DFT results

| Compound | Symmetry | Case | Theory | Bulk modulus [GPa] | measured |
|---|---|---|---|---|---|
| CsCl-type AgLi | Pm-3m, no. 221 | - | DFT (PBE) | 42 | - |
| NaYSe2 (sodium yttrium selenide) | R-3m, no. 166 | - | DFT (PBEsol) | 41 | - |
| TiNbMoRu intermetallic | F-43m, no. 216 | - | DFT (r2SCAN) | 222 | - |
| VHf2CN2 | P3m1, no. 156 | - | DFT (PBEsol) | 269 | - |
| VNbC (vanadium niobium carbide) | I-4m2, no. 119 | - | PET-MAD-S 1.6 (machine-learned potential) | 185 | - |
| chalcopyrite AlCuS2 | I-42d, no. 122 | - | DFT (PBEsol) | 91 | bulk modulus 94 GPa (chalcopyrite) |
| CdPdF6 (cadmium palladium fluoride) | R-3, no. 148 | - | DFT (PBEsol) | 29 | - |
| AgScS2 (silver scandium sulfide) | R-3m, no. 166 | - | DFT (PBEsol) | 86 | - |
| Mg3STe2 | I-4m2 | - | PET-MAD-S 1.6+D3(BJ) (machine-learned potential) | 43 | - |
| WMoIrCu intermetallic | Pmm2, no. 25 | - | DFT (r2SCAN) | 290 | - |
| face-centered cubic Re | - | - | SevenNet-l3i5 (machine-learned potential) | 368 | Re (hcp, P63/mmc): bulk modulus 372 GPa |
| Ta2Be intermetallic | I4/mcm, no. 140 | - | DFT (PBEsol) | 197 | - |
| CaMoO4 (calcium molybdenum oxide) | I4_1/amd, no. 141 | - | DFT (PBEsol) | 78 | CaMoO4 (powellite, I41/a): bulk modulus 81 GPa (single crystal, 298 K, adiabatic) |
| AlB2N2P | I-4m2, no. 119 | - | DFT (PBEsol) | 216 | - |
| TiMoCu2 intermetallic | Pmmm, no. 47 | - | DFT (r2SCAN) | 174 | - |
| Li5Mg3 intermetallic | Cmmm, no. 65 | - | DFT (PBEsol) | 23 | - |
| B1 SrO | - | - | SevenNet-l3i5+D3(BJ) (machine-learned potential) | 86 | bulk modulus 88 GPa (rocksalt, adiabatic) |
| W2MoN3 (tungsten molybdenum nitride) | P-6m2, no. 187 | - | DFT (PBEsol) | 387 | - |
| Sn4TeSe3 | Pm-3m, no. 221 | - | DFT (PBEsol) | 55 | - |
| TiMoGe2Si2 | F222, no. 22 | - | PET-MAD-S 1.6 (machine-learned potential) | 158 | - |
| TaTiAl2 intermetallic | P4/mmm, no. 123 | 1 + 1 superlattice | PET-OMat-S (machine-learned potential) | 129 | - |
| TlSe-type InTlTe2 | - | - | PET-OMAD-S (machine-learned potential) | 24 | bulk modulus 19.4 GPa (tetragonal TlSe-type (B37), powder, high-pressure synchrotron XRD) |
| HfVWC2 (hafnium vanadium tungsten carbide) | R3m, no. 160 | - | PET-OMat-S (machine-learned potential) | 231 | - |
| zircon-type ScAsO4 | - | - | PET-OMAD-S (machine-learned potential) | 148 | - |
| fcc Al | - | - | DFT (PBEsol) | 83 | bulk modulus 75 GPa (adiabatic) |
| Cs2ClF | P4/mmm, no. 123 | - | DFT (PBEsol) | 17 | - |
| ScIn3N4 (scandium indium nitride) | Pm-3m, no. 221 | - | DFT (PBEsol) | 185 | - |
| rutile GeO2 | - | +0.5% biaxial strain in the (001) plane | DFT (PBEsol) | 219 | unstrained GeO2 (P42/mnm): bulk modulus 259 GPa (single crystal, ultrasonics) |
| γ-MoC | - | - | DFT (PBEsol) | 373 | - |
| AlB3N4 | P-43m, no. 215 | - | DFT (PBEsol) | 316 | - |
| Nb2VCN2 | I4/mmm, no. 139 | - | DFT (PBEsol) | 259 | - |
| GeSSe | P3m1, no. 156 | -1% uniaxial strain along [0001] | PBE+D3(BJ) | 41 | - |